First-principles data

[r2SCAN+D3(BJ)] Rh2O3 (space group R-3c), +3% biaxial strain in the (0001) plane, other dimensions held: lowest Γ-point phonon frequency excluding acoustic modes (imaginary reported as negative) = 190.1 1/cm
[SevenNet-l3i5 (machine-learned potential)] ordered CdS0.75Se0.25 (space group P3m1): heat of formation = -0.63 eV per atom
[PET-OMat-S (machine-learned potential)] HgZn2Pb (space group F-43m): lowest Γ-point phonon frequency excluding acoustic modes (imaginary reported as negative) = 16.65 1/cm
[PBE+U] Ga10Os3Eu2 (space group P4/mbm): total magnetic moment per atom = 0.00 μB/atom
[GGA-PBE] MnRbCsCl4 (space group I4mm), spins ferromagnetic: bulk elastic modulus = 18 GPa
[HSEsol] LaPtBi (space group F-43m), on the lattice of LuPtBi: calculated energy gap = 0.43 eV
[GGA-PBEsol] ZrSiC2 (space group P3m1): m_h* (harmonic average over directions) = 1.150 m_0
[GGA-PBEsol] otavite (cadmium carbonate): crystallographic density D_x = 4.983 g cm⁻³, mean distance to the closest neighbouring atom = 1.495 angstrom, unit-cell parameter a = 4.960 angstrom, lattice parameter c = 16.18 angstrom, average of the 6 shortest interatomic distances from the Cd site = 2.296 angstrom; vs lab value: density = 5.0265 g/cm³ (calcite type (otavite), 299 K, X-ray diffraction), a = 4.92, c = 16.296 Å (X-ray powder diffraction)